DFT results

Mg3InN (Pm-3m, cubic) was studied in r²SCAN+rVV10, where its V/N equals 16.4 Å³ per atom. CaInBr3 (Cmcm, orthorhombic) was studied in r2SCAN, where its ρ_calc equals 4.00 g/cm³, its energy relative to competing phases equals -2 meV per atom and its E_coh equals 3.39 eV atom⁻¹. As measured, LiBeN (P21/c) has a volume of 8.58 Å³/atom (diffraction). Within r²SCAN+rVV10, LiBeN (P21/c) is found to have a V/N of 8.3 Å³ per atom. the DyZnGa(0001) surface (P63/mmc, hexagonal) was studied in r2SCAN, where its surface energy per unit area equals 1.42 J/m2. In3SbS2 (Cc, monoclinic) was studied in HSE06, where its calculated energy band gap equals 0.61 eV. Within RPBE, the HfTaB4(0001) surface (P6/mmm, hexagonal) (slab: large) is found to have an E_ads(H) from RPBE of -0.98 eV. When Ti (hcp, P63/mmc) is measured, the work function is 4.33 eV. Within r²SCAN+rVV10, the hcp Ti(20-23) surface is found to have a work function Φ of 3.80 eV. Within r2SCAN, P_i in HfTaN2 (Pbcm, orthorhombic) is found to have a change in total magnetic moment of the cell on adding one P atom of 0.00 μ_B. Ba7Ru16VO48 (P31m, trigonal) was studied in HSE06, where its calculated energy band gap equals 1.48 eV. Within r2SCAN, NiMn2S4 (Imma, orthorhombic) is found to have a largest site-resolved magnetic moment of 3.86 μ_B, a magnetisation μ_0M of 0.58 T, an absolute value of the spin polarization at E_F of 36 % and an energy of the lowest non-ferromagnetic order relative to the ferromagnetic state of 50 meV per magnetic atom. ferroelectric orthorhombic ZrO2 was studied in the study of doping limits (r²SCAN, against HSE06's band edges), where its upper limit of the Fermi level under n-type doping, measured down from the CBM equals 0.01 eV and its p-type pinning level E_pin − E_VBM equals 1.11 eV. Within r²SCAN with the RPA's correction, neutral Vac_O in ZrSnO4 (P2/c, monoclinic) is found to have a formation energy of a neutral O vacancy including the random phase approximation correction of 4.94 eV. Within r2SCAN, the Nb3B4(015) surface (Immm, orthorhombic) is found to have a surface energy per unit area of 2.93 J/m2. Within r2SCAN, Zr2TiC2 (C2/m, monoclinic) is found to have a magnetic moment of 0.00 μB per atom. Within r2SCAN, CuInSiS4 (I-4, tetragonal) is found to have an ion-clamped dielectric constant (r²SCAN) of 6.22. Within r2SCAN, the (11-3) surface of Sr2CaUO6 (P21/c) is found to have a surface energy per unit area of 1.14 J/m2. Within HSE06, Bi2SeS2 (R-3m, rhombohedral) is found to have a calculated energy band gap of 1.62 eV. Hf8Nb24BC32 (R3m) (no spin) was studied in r2SCAN, where its V/N equals 11.5 Å³ per atom. LuIn3Al8P12 (P1) was studied in r2SCAN, where its ρ_calc equals 3.43 g/cm³, its energy relative to competing phases equals 71 meV per atom and its E_coh equals 4.05 eV atom⁻¹. Within r2SCAN, luzonite-type InGa3P4 is found to have a ρ_calc of 4.32 g/cm³, an energy relative to competing phases of 24 meV per atom and an E_coh of 3.52 eV atom⁻¹. Within PBEsol, MoGe2 (P6222) is found to have a magnetic moment of 0.00 μB per atom. Within the study of a defect (r²SCAN+rVV10, against HSE06's band edges), Ge_Bi in guanajuatite (Bi2Se3) is found to have a defect formation energy for a midgap Fermi level, minimized over the allowed atomic chemical potentials of 0.55 eV and a defect formation energy at mid-gap on the lowest-energy site under the most favorable growth conditions of 0.54 eV. Within r²SCAN+rVV10, Au3In20VSe32 (Cm, monoclinic) is found to have a bulk modulus of 31 GPa. Within r2SCAN, the Ca4In2N(101) surface (I41/amd, tetragonal) is found to have a r2SCAN-calculated energy of nondissociative adsorption of N2 of -0.54 eV. Within PET-MAD, on structures that it relaxed and DFT didn't, the HfCrSi(210) surface (Pnma, orthorhombic) (remark: on (210), with the saddle 0.55 eV below the gas) is found to have a MLIP activation barrier E_a for NH3 dissociation from the gas phase at MLIP-optimized geometries of 0.00 eV. Within r²SCANh, PbZn15Ti16O48 (R3, rhombohedral) is found to have a ΔE_f of -2.64 eV atom⁻¹. Within HSE06, Ca6Sn2NF (Fm-3m) is found to have a magnetic moment of 0.00 μB per atom. Within r2SCAN, AgZnGaS3 (Cm, monoclinic) is found to have a ρ_calc of 4.50 g/cm³, an energy relative to competing phases of 22 meV per atom and an E_coh of 3.40 eV atom⁻¹. Bi3Pt3O11 (Pn-3, cubic) was studied in r2SCAN, where its magnetic moment equals 0.00 μB per atom. Within DD-r²SCANH with spin-orbit coupling, TlAgS (Pnma, orthorhombic) is found to have an excess of the smallest direct bandgap over the fundamental bandgap at the DD-r2SCANH level of 0.00 eV. the Hf2ZrAs(131) surface (Cmcm, orthorhombic) was studied in r2SCAN, where its surface energy per unit area equals 1.94 J/m2. Within HSEsol, GaGeO3 (P-31m, trigonal) is found to have a calculated direct band gap of 4.16 eV, a ρ_calc of 5.19 g/cm³ and an energy relative to competing phases of 51 meV per atom.